{"formula": "TaNb2Au6Ga3", "sg": "Cmmm", "xc": "vdW-DF-C09", "calculated band gap [eV]": 0.00}
{"formula": "FeSi-type PtAl", "case": "[111] axis strained by +3.6%, remaining dimensions unchanged", "xc": "HSE06", "calculated band gap [eV]": 0.00, "experiment": "unstrained PtAl (P213): band gap 0 eV (a metal, no gap)"}